First-principles data

When Al3Ga5Te2Se2S4 (P1) is calculated with HSE06@PBE, the theoretical band gap E_g is 2.00 eV.

When CoN (F-43m) is calculated with GGA-PBE, the volume per atom is 9.7 Å³/atom.

When HfZrSi2O8 (I-4m2) is calculated with GGA-PBE, the harmonic average of the effective mass of holes over crystal directions is 2.421 m₀.

We ran PET-MAD-S 1.6 (machine-learned potential) on HgZn3Te2Se2 (Cm) and found that its formation energy is -0.56 eV atom⁻¹.

When N at the C position (site 1 of 5) in Hf3Ta3BC5 (P1) (1 in 15) is calculated with GGA-PBEsol, the a is 3.203 angstrom, the unit cell dimension b is 6.426 angstrom, the unit-cell edge length c is 7.169 angstrom, the mean dopant–neighbour distance over the 6 closest atoms is 2.272 angstrom and the lattice volume change on a per-atom basis is -0.233 %.

We ran DFT-LDA on Bi at the Se position in InGa3SeS3 (P3m1) (1 in 4) (remark: doubtful: the moment doesn't fit the electron count, so bands are partly filled on this k-mesh) and found that its net μ_spin per cell is 0.555 μB and its highest spin moment of any atom is 0.118 μB.

When a (100)-oriented surface of SrCu2Sb2 (P4/nmm) (6.9 Å film) is calculated with vdW-DF, the theoretical band gap E_g is 0.00 eV. As measured, bulk SrCu2Sb2 (P4/nmm) has a band gap of 0 eV (a metal, no gap).

We ran r²SCAN on beta-AgAlO2 and found that its volume per atom is 12.7 Å³/atom. In experiments on it, the volume is 12.73 Å³/atom (diffraction).